| Formula | Symmetry | Case | observed | Method | Calculated band gap [eV] |
|---|---|---|---|---|---|
| Nb2O5 | Cmmm | -0.8% uniaxial strain along [100] | Nb2O5 (phase not stated): band gap = 3.4 eV (n-type) | DFT-PBE | 1.43 |
| SiC (carborundum) | Imm2, no. 44 | - | SiC (α, P63mc): band gap = 3.03 eV | RPBE | 0.00 |
| SbGaN2 | P3m1, no. 156 | - | - | GW (G₀W₀@PBEsol) | 0.55 |
| Mo4S6SeTe | Pm, no. 6 | pressure: 8 GPa | - | GLLB-SC | 0.29 |
| MgZn4O5 | I-4m2, no. 119 | ε = -2.25% along [001], all other strain components zero | Mg0.2Zn0.8O (wurtzite, P63mc): band gap = 3.58 eV (film, 300 K, UV-Vis transmittance and reflectance) | DFT-PBEsol | 1.08 |
| W10GeSi5 | Fmm2, no. 42 | [010] axis strained uniaxially by +3.6% | - | DFT-PBEsol | 0.00 |
| wurtzite AlP | P63mc | - | AlP (F-43m): band gap = 2.42 eV (298 K) | GW (G₀W₀@PBE) | 2.76 |
| MgCd2Zn3O6 | C222, no. 21 | strained +4.5% in shear between [100] and [010] | - | HSE06@PBE | 1.99 |